First-principles data

Crystal, Space group, Case, Functional, Remark, Result, experiment
rock-salt MgS, -, -, r2SCAN, -, elastic constant C33 153 GPa; elastic constant C44 60.9 GPa; elastic constant C66 60.9 GPa, -
zinc-blende CuCl, No. 216, -, vdW-DF2, -, TO phonon at Γ 99.3 cm⁻¹, zone-centre TO phonon 181 cm⁻¹ (single crystal)
alpha-Li₂O, -, -, r2SCAN0, -, calculated least direct gap 8.55 eV, -
hexagonal Na₃Sb, No. 194, -, r2SCAN0, -, calculated band gap 1.91 eV, "band gap 1.1 eV (hexagonal, Na3As type, n-type)"
tetragonal Tl₂TeBr₆, No. 128, on the r2SCAN+rVV10 structure, "r2SCAN+rVV10 with independent particles and HSE06's gap, where absorption reaches 1 per μm", "by direct transitions alone, 0.21 eV above the indirect gap", calculated optical gap 2.84 eV, optical gap 2.06 eV (optical)
LiGaS2, Pna21, -, r2SCAN+D4, -, volume 19.8 Å³/atom, volume 19.90 Å³/atom (diffraction)
pyrite-type OsS₂, -, -, B3LYP, -, lattice constant a 5.705 Å, "a = 5.63 Å (C2 (pyrite type), diffraction)"
MnSiO₃ clinopyroxene, -, -, revPBE+D3, D3 may have made this false, bulk modulus 76 GPa, bulk modulus 102 GPa (clinopyroxene P21/c)
L21 SnNiCu₂, -, -, PBE, -, net magnetic moment 0.00 μB/atom, -
rutile TiO₂, No. 136, -, PBEsol, -, lattice constant a 4.591 Å; lattice constant c 2.939 Å, "a = 4.584, c = 2.953 Å (rutile)"
o-LiBH₄, -, -, BEEF-vdW, -, lattice constant a 7.154 Å; lattice constant b 4.469 Å; lattice constant c 6.673 Å, -
orthorhombic GeS₂, -, -, LAK, -, lattice constant a 11.942 Å; lattice constant b 22.899 Å; lattice constant c 7.032 Å, "a = 11.66, b = 22.34, c = 6.86 Å (diffraction, on the paper's own axes)"